Computed values

According to MACE-MPA-0 (machine-learned potential), B2NP [P3m1, #156] has a Voigt–Reuss–Hill shear modulus of 91.59 GPa, a Hill-averaged Young's modulus of 236.3 GPa, an elastic stiffness c11 of 278.7 GPa, an elastic stiffness c12 of 108.9 GPa, an elastic stiffness c13 of 120.5 GPa and an elastic stiffness c33 of 483.8 GPa.

At the AM05 level, AgCoCu2 [Pmm2, #25] (+1.6% uniaxial strain along [001]) shows a V/N of 13 Å^3/atom.

According to PBE+D3(BJ), vanadium(III) chloride [R-3, #148] (at 2 GPa) has a V/N of 20 Å^3/atom. Experiment gives VCl3 (R-3) at ambient pressure a volume of 22.62 Å³/atom (diffraction).

At the PET-OMat-S (machine-learned potential) level, AuCu3Ge4 [P2/m, #10] (-3% uniaxial strain along [100]) shows a V/N of 17 Å^3/atom.

According to PET-OMat-S (machine-learned potential), CrO6W [P4/mmm, #123] has a Voigt–Reuss–Hill shear modulus of 98.56 GPa, a Hill-averaged Young's modulus of 239.9 GPa, an elastic stiffness c11 of 441.5 GPa, an elastic stiffness c12 of 15.33 GPa, an elastic stiffness c13 of 0.77 GPa and an elastic stiffness c33 of 361.6 GPa.

According to WC, nickel monosilicide [Pmmn, #59] (+1% uniaxial strain along [010]) has a D(E) averaged from about 0.2 eV below to about 0.2 eV above EF of 0.273 states/eV per atom and a ⟨vF⟩ of 5.834 10⁵ m/s.

At the HSE06@PBE level, LiAuS [Fddd] shows a calculated band gap Eg of 2.1 eV.

At the LDA level, Ge2SnV [P-4m2, #115] (on the lattice of SnSiGe2) shows a magnetization M of 0.2 μ_B/atom.

At the WC level, FeSi [F-43m] shows a magnetization M of 0.7 μ_B/atom. Experiment gives FeSi (phase not stated) a saturation moment per atom of 0.1 μB (5 K, disordered alloy, per Fe atom, magnetisation measurements).

At the GGA-PBEsol level, ordered In0.5Al0.5N [P3m1, #156] (+1.5% biaxial strain in the (0001) plane) shows a V/N of 13 Å^3/atom.

At the r²SCAN level, Au7InO4 [C2/m, #12] (remark: without LO-TO splitting) shows an ω_max(Γ) of 581 cm^-1.

According to PBE+D3(BJ), CdI2-type hafnium diselenide has a lowest zone-center optical phonon frequency (negative if imaginary) of 98.15 cm^-1.